According to DFT (PBE), cubic CsPbCl3 [Pm-3m] has a calculated E_gap of 1.95 eV.
According to SCAN, LiPdCd2 [Fm-3m] (at 5 GPa) has a calculated E_gap of 0.00 eV.
At the DFT (PBEsol) level, LiAgO [F-43m] shows a calculated E_gap of 0.00 eV.
According to RPBE, hcp Fe [P63/mmc] (sheared by +2.25% between the [1-100] and [11-20] axes) has a calculated E_gap of 0.00 eV. Experiment gives unstrained Fe (Im-3m) a band gap of 0 eV (a metal, no gap).
At the DFT (PBEsol) level, Ca1 H8 Mg3 [Immm] (6 GPa) shows a calculated E_gap of 2.21 eV.
According to GW (G₀W₀@PBE), cubic antiperovskite Ca3SbN (+1% uniaxial deformation along [110]) has a calculated E_gap of 0.81 eV.
According to r²SCAN+D3(BJ), La1 Na1 O12 Sr2 Ti4 [P-42m] (-1.6% (001) biaxial strain) has a calculated E_gap of 2.36 eV.
According to WC, Pt3Cd3Ga2 [Pmm2] has a calculated E_gap of 0.00 eV.
According to r2SCAN meta-GGA, epsilon-Ti2N [P42/mnm] has a calculated E_gap of 0.00 eV.
At the DFT-LDA level, Bi2 Ge1 Te4 [R-3m] shows a calculated E_gap of 0.42 eV. In experiments on it, the band gap is 0.2 eV (0 K).
At the r2SCAN meta-GGA level, Fe1 O6 Sn1 Sr2 [P4/mmm] shows a calculated E_gap of 0.00 eV.
At the DFT (PBEsol) level, ordered Hf0.25Zr0.75O2 [P-4m2] (+1.5% (001) biaxial strain) shows a calculated E_gap of 3.79 eV.
At the HSE06@PBE level, ordered Ba0.5Sr0.5FCl [R-3m] shows a calculated E_gap of 6.04 eV.
According to r2SCAN meta-GGA, zinc-blende ZnS (6 GPa) has a calculated E_gap of 3.05 eV. In the lab, ZnS (cubic, F-43m) at ambient pressure shows a band gap of 3.8 eV (single crystal).
According to PBE+D3(BJ), Al1 B5 P6 [P-62m] has a calculated E_gap of 0.37 eV.
At the DFT (PBE) level, La2 Mn1 O6 Sc1 [P4/mmm] (3 GPa) shows a calculated E_gap of 0.00 eV.